magnesium telluride in Fm-3m, #225; AM05; atomic volume 26 Å³ per atom [expt.: MgTe (P63mc): volume = 33.00 Å³/atom (diffraction)]
lanthanum iron oxide in R-3c, #167; PBEsol; atomic volume 11 Å³ per atom [expt.: LaFeO3 (Pnma): volume = 12.11 Å³/atom (diffraction)]
Hg6SSe5 in R3; optB88-vdW; atomic volume 30 Å³ per atom
Cr4ZnSiC2 in P-6m2, #187, -1.6% (0001) biaxial strain; PBEsol; atomic volume 10 Å³ per atom
defect chalcopyrite mercury selenogallate, -2% (001) biaxial strain; r²SCAN; atomic volume 26 Å³ per atom
GeSn5O6 in P4mm, #99; rev-vdW-DF2; atomic volume 17 Å³ per atom
Ba2PbSnO6 in Fm-3m, #225, at 6 gigapascals; MACE-MPA-0 (machine-learned potential); atomic volume 15 Å³ per atom
ordered PbHf0.5Zr0.5O3 in P4/mmm, #123; MACE-MPA-0 (machine-learned potential); atomic volume 15 Å³ per atom
HfSiO4 in Cmmm; r²SCAN; atomic volume 10 Å³ per atom [expt.: HfSiO4 (I41/amd): volume = 10.73 Å³/atom (diffraction)]
aluminium antimonide; PBE; atomic volume 30 Å³ per atom [expt.: volume = 28.86 Å³/atom (diffraction)]
Rb2InGaSe4 in I-42m; LDA; atomic volume 27 Å³ per atom
CuTiN2 in P6_3/mmc, #194; PBEsol; atomic volume 9 Å³ per atom